TiO2(B) (C2/m), -1% (001) biaxial strain | GGA-PBEsol | computed band gap: 2.82 eV; vs measured: TiO2 (TiO2 (B), C2/m): band gap = 3.0 eV (n-type)
KAg2Cl3 (Immm) | GGA-PBEsol | computed band gap: 1.46 eV
YScAs2 (P4/mmm) | HSE06 hybrid DFT | computed band gap: 0.00 eV
CdSn3O4, 2D slab, in the MgSn3O4 lattice | PBEsol+U | computed band gap: 1.34 eV
wurtzite-stannite Ag2ZnSnS4 | PBE0@PBE | computed band gap: 2.20 eV
BaAl2ZrO6 (P4/mmm) | HSE06@PBE | computed band gap: 3.60 eV
low quartz (SiO2) | GW (G0W0@PBE) | computed band gap: 8.70 eV; vs measured: band gap = 9.0 eV (quartz, approximate)
BiSb3Se6, 2D slab | HSE06 hybrid DFT | computed band gap: 1.82 eV
ordered Ni2Si0.5Ge0.5 (P-6m2) | revPBE | computed band gap: 0.00 eV
Ga2AlP2As (P3m1) | PW91 | computed band gap: 1.13 eV
ordered HgSe0.5Te0.5 (P-4m2), -3% strain applied along the [001] axis | GGA-PBE | computed band gap: 0.00 eV
BAlAsBi (R3m), in the BAlAsSb lattice | HSE06@PBE | computed band gap: 0.95 eV
rhombohedral Bi2Se3 | DFT-LDA | computed band gap: 0.00 eV; vs measured: band gap = 0.28 eV (tetradymite type)
WNbCN (P-6m2), in the HfNbCN lattice | GGA-PBEsol | computed band gap: 0.00 eV
SnZnSe2 (P4mm), at a pressure of 2 GPa | PBE+D3(BJ) | computed band gap: 0.00 eV
Ag2BiGaO4 (P-3m1) | GW (G0W0@PBE) | computed band gap: 1.29 eV
Zn2SSe (R3m) | TPSS | computed band gap: 1.73 eV
InScO3 (P3m1), +1.2% biaxial strain in the (11-20) plane | GGA-PBEsol | computed band gap: 2.12 eV
Si3As3N (P6_3/m), +3% (0001) biaxial strain | DFT-LDA | computed band gap: 0.00 eV
CuAlGeSe4 (I-4), -1% (100) biaxial strain | GLLB-SC | computed band gap: 1.79 eV; vs measured: unstrained CuAlGeSe4 (tetragonal): band gap = 2.34 eV
CoNiAl2 (P2_1), -2% strain applied along the [100] axis | AM05 | computed band gap: 0.00 eV
WSe2, 2D slab | GFN1-xTB (tight binding) | computed band gap: 2.04 eV
Sc4YN5 (R-3m) | PBE0 (remark: doubtful: the step to a band edge, which was taken from another method's bands, may not hold here) | computed band gap: 1.45 eV
Hf3Zr3N4O6 (Cm), +1% strain applied along the [010] axis | HSE06@PBE | computed band gap: 4.32 eV
ordered GaP0.5As0.5 (P3m1), at a pressure of 4.5 GPa | WC | computed band gap: 0.95 eV; vs measured: GaP0.5As0.5 (alloy, F-43m) at ambient pressure: band gap = 2.0 eV (300 K)
GaN | GW (G0W0@PBEsol) | computed band gap: 3.16 eV; vs measured: band gap = 3.34 eV
CaRuO2S (P4/mmm) | GGA-PBE | computed band gap: 0.00 eV
Ta2O5 (Cmmm) | HSE06 hybrid DFT | computed band gap: 3.51 eV; vs measured: Ta2O5 (phase not stated): band gap = 3.9 eV
KNiPS4 (P4_2/mnm) | HSEsol | computed band gap: 2.87 eV
PtSeTe, 2D slab, biaxially strained in plane by +1% | PBE+D3(BJ) | computed band gap: 0.00 eV
Sr2ZnN2 (I4/mmm), -2% biaxial strain in the (100) plane | HSE06@PBE | computed band gap: 1.79 eV
WS2, 2D slab, biaxially strained in plane by -0.8% | GLLB-SC | computed band gap: 2.55 eV